## Sr2CaWO6 in P21/c, using the r²SCAN-relaxed structure
evGW0 results
calculated minimum direct band gap: 5.58 eV
measured: band gap 3.51 eV (double perovskite, powder, optical gap quoted from earlier work)

## K2Ce(PO4)2 in I41/amd, using the r²SCAN-relaxed structure
B3LYP results
calculated minimum direct band gap: 3.39 eV
measured: K2Ce(PO4)2 (P21/c): band gap 2.46 eV (optical absorption)

## cubic BaSnO3 in Pm-3m, using the r²SCAN-relaxed structure
DFT-HSE06 results
calculated minimum direct band gap: 2.95 eV
measured: smallest direct gap 3.5 eV (single crystal, onset of direct absorption, approximate, ellipsometry)

## SrMg3SiN4 in I41/a, using the r²SCAN-relaxed structure
G₀W₀@r2SCAN results
calculated minimum direct band gap: 4.66 eV